O<sub>2</sub>SrZn [P4/mmm]; PET-OMat-S (machine-learned potential); elastic stiffness constant C<sub>44</sub>: 32.17 GPa; Poisson's ratio (Hill): 0.284; aggregate compressional wave velocity V<sub>P</sub>: 5.508 km/s; polycrystalline transverse sound velocity: 3.028 km/s; Θ<sub>D</sub> (elastic): 414.1 K
Al<sub>6</sub>ScY<sub>2</sub>Zn<sub>6</sub> [Fmmm]; BEEF-vdW; D(E) averaged from about 0.4 eV below to about 0.4 eV above E<sub>F</sub>: 0.288 states/eV per atom
β-HgS [F-43m], uniaxial strain ε = -2.4% along [111]; r²SCAN; atomic volume: 25.9 Å^3/atom; vs measured: unstrained HgS (F-43m): volume 25.05 Å³/atom (diffraction)
MoS<sub>6</sub>SnW [P3m1]; PBEsol+DMFT; maximum long-time d-shell magnetic moment in the paramagnetic phase: 0.185 μ_B; max. d-shell μ<sub>inst</sub>: 1.831 μ_B; ratio of the quasiparticle effective mass to the band mass: 1.087
H<sub>4</sub>O<sub>2</sub>SSeSi<sub>2</sub> [Pc], at a pressure of 3 GPa; HSE06+BSE; lowest direct exciton binding energy: 1.225 eV; first bright exciton energy E<sub>X</sub>: 3.994 eV; 589 nm refractive index with excitonic contributions included: 2.294
Au<sub>2</sub>V [Cmcm], biaxially strained by +2.4% in the (010) plane; GGA-PBEsol; a-axis length: 8.619 Å; lattice parameter b: 4.707 Å; length of lattice vector c: 4.893 Å; density: 14.88 g/cm³; average distance from each atom to its closest neighbor: 2.736 Å; d<sub>min</sub>(Au–first shell): 2.736 Å; vs measured: Au2V (Cmcm): a = 8.482, b = 4.81, c = 4.684 Å (diffraction, on the paper's own axes)
CGe<sub>6</sub>HfSi<sub>6</sub> [Cm]; HSE (remark: doubtful); theoretical band gap E<sub>g</sub>: 0.29 eV
Pd<sub>2</sub>PtZn<sub>6</sub> [C2/m], -2.25% biaxial strain in (001), no Poisson relaxation; HSE; D(E) averaged from about 0.2 eV below to about 0.2 eV above E<sub>F</sub>: 0.209 states/eV per atom; ΔE vs. the undeformed cell: 13.77 meV per atom; average in-plane stress (σ<sub>xx</sub> + σ<sub>yy</sub>)/2 (tensile > 0): -7.213 GPa
CdPbSe<sub>4</sub>Sn<sub>2</sub> [Cccm]; PET-MAD-S 1.6 (machine-learned potential); bulk elastic modulus: 52 GPa
Bi<sub>2</sub>C<sub>15</sub>O<sub>15</sub>W<sub>3</sub> [P-1], at a pressure of 1 GPa; r²SCAN+rVV10 (remark: doubtful: two programs disagree under rVV10); dilatation ΔV/V: -6.490 %
BGa<sub>2</sub>Mn<sub>2</sub>Y<sub>2</sub> [C2/m], +1% biaxial strain in (100), no Poisson relaxation; r²SCAN; D(E) averaged from about 0.2 eV below to about 0.2 eV above E<sub>F</sub>: 0.599 states/eV per atom; ΔE vs. the undeformed cell: 2.701 meV per atom; average in-plane stress (σ<sub>xx</sub> + σ<sub>yy</sub>)/2 (tensile > 0): 2.490 GPa
C<sub>2</sub>O<sub>4</sub>Pb [C2/c], in the unit cell of SnC<sub>2</sub>O<sub>4</sub>; B1WC; theoretical band gap E<sub>g</sub>: 4.23 eV
CH<sub>7</sub>P<sub>7</sub>O<sub>4</sub> [Pc], at a pressure of 1.5 GPa; r²SCAN+D3(BJ) (remark: doubtful); average electron effective mass: 2.03 m_0
CaINSr [P-6m2], P3m1 ordering, 100% unlike pairs; HSE; theoretical band gap E<sub>g</sub>: 3.06 eV
MgCd3Te4 [P-43m]; HSE; theoretical min. direct gap: 1.965 eV
Br<sub>3</sub>CsMn [P6<sub>3</sub>/mmc]; vdW-DF-C09 (remark: not the ground state); highest spin moment of any atom: 4.455 μ_B; vs measured: ordered moment 3.5 μB (CsNiCl3 type, for Mn, 4.5 K)